First-principles data

According to MACE-MPA-0+D3(BJ) (machine-learned potential), ordered SnS₁.₆Se₀.₄ (P-3m1, no. 164) (ordered P-3m1 structure with 20% unlike-atom pairs) has a G_VRH of 22.94 GPa, an E_Hill of 57.18 GPa, an energy relative to the ordered P3m1 structure of 0.664 meV atom⁻¹ and a Poisson's ratio ν_H in the Hill approximation of 0.246.

According to MACE-MPA-0 (machine-learned potential), MnZnTe2 (P-4m2) has a ΔE_f of -0.32 eV atom⁻¹.

According to PET-OMat-S (machine-learned potential), Rb2ScAgCl6 (P4/mmm) has an incompressibility of 21 GPa.

According to PBEsol, anti-PbCl2-type Rb₂S has a static k value of 9.5.

At the PBEsol level, IrCu₂Ni (P3m1, no. 156) shows a magnetic moment per atom of 0.17 Bohr magnetons per atom.

According to PET-OMat-S+D3(BJ) (machine-learned potential), ordered In₀.₇₅Ga₀.₂₅Se₀.₇₅S₀.₂₅ (P3m1, no. 156) (pressurized to 2 GPa) (remark: without LO-TO splitting) has an ω_max(Γ) of 284 cm⁻¹.

According to PBE, zinc blende CdTe has an incompressibility of 35 GPa. Measurements on CdTe (F-43m) find a bulk modulus of 42 GPa (zincblende, powder, high-pressure XRD).

At the SevenNet-l3i5 (machine-learned potential) level, SnHfSiO₆ (P2, no. 3) (pressurized to 4.5 GPa) shows a mean atomic volume of 19.1 Å3/atom.

At the MACE-MPA-0 (machine-learned potential) level, Cs₂SbCl₆ (I4₁/amd, no. 141) shows a mean atomic volume of 36.6 Å3/atom.

According to SevenNet-0 (machine-learned potential), fluorite-type CuAl₂ has a G_VRH of 31.12 GPa, an E_Hill of 84.99 GPa, a C11 of 146.4 GPa, a C12 of 84.93 GPa, a C44 of 31.36 GPa and a Poisson's ratio ν_H in the Hill approximation of 0.366. Measurements on CuAl2 (I4/mcm) find a shear modulus of 41.4 GPa (4.2 K, ultrasonic pulse-echo) and a Poisson's ratio of 0.34. Measurements on CuAl2 (body-centred tetragonal, I4/mcm) find a Young's modulus of 105 GPa.

At the PBEsol level, W2C (Pbcn) shows a lattice parameter a of 4.709 Å, a unit cell dimension b of 6.048 Å, a unit-cell parameter c of 5.183 Å, a mass per unit volume of 17.09 g/cm^3, a mean distance to the closest neighbouring atom of 2.096 Å and a shortest C–neighbor distance in the first coordination shell of 2.096 Å. In experiments on W2C (Pbcn), a = 4.719, b = 6.017, c = 5.181 Å (single crystal, single-crystal X-ray diffraction, on the paper's own axes). In experiments on W2C (phase not stated), the density is 17.2 g/cm³ (298 K).

According to LDA, a sheet of WNbTe4 (-1% biaxial strain in its plane) has a mean density of states in a window of roughly ±0.2 eV centred on E_F of 0.338 states/eV per atom.

At the PBE+D4 level, GaAl₂N₃ (Cm, no. 8) (uniaxial [100] strain of +1%) shows a calculated bandgap of 3.16 eV. In experiments on GaAl2N3 (alloy, P63mc), the band gap is 4.87 eV (film, optical transmittance and reflectance).

At the PBE+D3(BJ) level, MgHgCl2Br2 (Cm) shows a CBM effective mass of 0.42 m₀.

According to PBE, ordered Al₀.₇₅Ga₀.₂₅As (P-43m, no. 215) ((111) plane strained biaxially by +4.5%) has a lattice parameter a of 5.880 Å, a mass per unit volume of 3.688 g/cm^3, a mean distance to the closest neighbouring atom of 2.490 Å, a shortest Ga–neighbor distance in the first coordination shell of 2.503 Å, a longest center-to-vertex distance in the Ga coordination polyhedron of 2.580 Å and a strain component in the direction normal to (111) of -1.994 %.

According to revTPSS, CuAlO2 (P3m1) (remark: doubtful) has a mean density of states in a window of roughly ±0.2 eV centred on E_F of 0.245 states/eV per atom.

According to PBE, WMoN2 (P63/mmc) has a mean density of states in a window of roughly ±0.2 eV centred on E_F of 0.362 states/eV per atom.

According to PBE+D3(BJ), HfTe₂ (P-3m1, no. 164) has a mass per unit volume of 8.408 g/cm^3, a mean distance to the closest neighbouring atom of 2.870 Å, a lattice parameter a of 3.883 Å, a unit-cell parameter c of 6.559 Å and a mean distance between the hafnium site and the 6 closest atoms of 2.870 Å. When it is measured, a = 3.95, c = 6.66 Å (hexagonal).

At the PBEsol level, SnWO5 (Pm) (+1% biaxial strain in the (001) plane) (remark: doubtful) shows a harmonic average of the effective mass of holes over crystal directions of 2.117 m₀.

According to PBE+D3(BJ), RhSe₂ (P-3m1, no. 164) has a mean atomic volume of 18.9 Å3/atom. When RhSe2 (Pa-3) is measured, the volume is 17.84 Å³/atom (diffraction).

At the PET-MAD-S 1.6+D3(BJ) (machine-learned potential) level, InSbSeTe₂ (Cm, no. 8) shows a mean atomic volume of 30.2 Å3/atom.

At the PBEsol level, ordered In₀.₅Ga₀.₅N (Cm, no. 8) (uniaxial strain ∥ [001]: +1%, transverse dimensions constant) shows a mean distance to the closest neighbouring atom of 2.016 Å, a shortest Ga–neighbor distance in the first coordination shell of 1.920 Å and a longest center-to-vertex distance in the Ga coordination polyhedron of 2.008 Å.

At the MACE-MPA-0+D3(BJ) (machine-learned potential) level, Ga₆Al₂NP₇ (Pm, no. 6) shows a min. optical phonon freq. at Γ (imag. as negative) of 80.63 cm⁻¹.

At the PBE+D3(BJ) level, ordered Cd₀.₅Hg₀.₅S₀.₂₅Te₀.₇₅ (Pm, no. 6) shows a ΔE_f of -0.24 eV atom⁻¹.